When rock-salt hafnium mononitride in No. 225 is calculated with PBE, the cell volume per atom is 12 Å3/atom. Experimentally, it has a volume of 11.53 Å³/atom (diffraction).
When HfSi3O8 in P3 is calculated with CHGNet 0.3.0 (machine-learned potential), the cell volume per atom is 19 Å3/atom.
We ran PET-MAD-S 1.6 (machine-learned potential) on GaBPSb in No. 156 (+0.8% biaxial strain in the (10-10) plane) and found that its cell volume per atom is 19 Å3/atom.
When gold dioxide in No. 141 is calculated with PBE+D3(BJ), the cell volume per atom is 14 Å3/atom.
We ran MACE-MPA-0 (machine-learned potential) on ScIn₂GaO₆ (scandium indium gallium oxide) in No. 187 and found that its cell volume per atom is 13 Å3/atom.
We ran PET-OMAD-S (machine-learned potential) on HfSnO₄ (hafnium tin oxide) in No. 65 (-1.2% uniaxial strain along [100]) and found that its cell volume per atom is 12 Å3/atom.
We ran PBEsol on Ca₂MgH₄Bi₂O₁₀ in No. 2 and found that its cell volume per atom is 12 Å3/atom.
We ran SevenNet-l3i5 (machine-learned potential) on MnFe₂Al intermetallic in No. 139 and found that its cell volume per atom is 11 Å3/atom.
When ordered Ta₀.₅Nb₀.₅Co₂ in No. 216 (+2% uniaxial strain along [001]) is calculated with PBE, the cell volume per atom is 13 Å3/atom.
We ran PBE on AuIn2 in Fm-3m (-0.5% biaxial strain in the (001) plane) and found that its cell volume per atom is 25 Å3/atom. When unstrained AuIn2 (Fm-3m) is measured, the volume is 22.91 Å³/atom (diffraction).
When TiIn intermetallic in No. 221 is calculated with PBEsol, the cell volume per atom is 19 Å3/atom.
When Zn₂In₂O₅ (zinc indium oxide) in No. 194 (+2% biaxial strain in the (0001) plane) is calculated with MACE-MPA-0 (machine-learned potential), the cell volume per atom is 14 Å3/atom.
When CrSrB₃O₇ in No. 67 is calculated with PBE+U, the cell volume per atom is 9 Å3/atom.
We ran optB86b-vdW on CoAgSn₈ intermetallic in No. 21 and found that its cell volume per atom is 24 Å3/atom.
We ran PBEsol on Ni3Sn2Bi2 in Cm (+2% uniaxial strain along [100]) and found that its cell volume per atom is 19 Å3/atom.
We ran WC on B₂NSb in No. 115 and found that its cell volume per atom is 12 Å3/atom.
We ran PET-OMAD-S (machine-learned potential) on MgZn4O5 in Cm and found that its cell volume per atom is 12 Å3/atom.
When B2 RuSc in No. 221 is calculated with PBEsol, the cell volume per atom is 16 Å3/atom. Experimentally, it has a volume of 16.43 Å³/atom (diffraction).
When Nb₄TiC₂N₃ in No. 166 (at 2.5 GPa) is calculated with PBE, the cell volume per atom is 11 Å3/atom.
When MnZrO₃ (manganese zirconium oxide) in No. 161 is calculated with PBE+U, the cell volume per atom is 13 Å3/atom.
When AlInAsP in No. 25 is calculated with MACE-MPA-0 (machine-learned potential), the cell volume per atom is 25 Å3/atom.
When CrMoN₂ (chromium molybdenum nitride) in No. 164 is calculated with PBE (remark: doubtful), the cell volume per atom is 9 Å3/atom.
When B₂PSb in No. 160 is calculated with PBEsol, the cell volume per atom is 15 Å3/atom.
When LiFe₆P₄ (lithium iron phosphide) in No. 187 is calculated with SevenNet-0 (machine-learned potential), the cell volume per atom is 11 Å3/atom.
We ran PBEsol on Cu₄Mg₂S₃Te₃ in No. 156 and found that its cell volume per atom is 22 Å3/atom.
When AuPd₃Sn₄ intermetallic in No. 12 is calculated with PBEsol, the cell volume per atom is 20 Å3/atom.
We ran MACE-MPA-0+D3(BJ) (machine-learned potential) on ordered Al₂S₁.₅Se₁.₅ in No. 10 (+1.5% uniaxial strain along [100]) and found that its cell volume per atom is 20 Å3/atom.
When MgAu₂C₂ (magnesium gold carbide) in No. 164 is calculated with PBE, the cell volume per atom is 14 Å3/atom.
We ran PBEsol on TlInV₂O₆ (thallium indium vanadium oxide) in No. 146 and found that its cell volume per atom is 24 Å3/atom.
When Ga₂NP in No. 160 (-1.6% uniaxial strain along [0001]) is calculated with MACE-MPA-0 (machine-learned potential), the cell volume per atom is 16 Å3/atom.
When Ni₂Cu intermetallic in No. 164 is calculated with PBEsol, the cell volume per atom is 11 Å3/atom.
We ran SevenNet-0 (machine-learned potential) on Ru₂Co₂NiSi₁₀ (ruthenium cobalt nickel silicide) in No. 160 (-1.5% uniaxial strain along [0001]) and found that its cell volume per atom is 14 Å3/atom.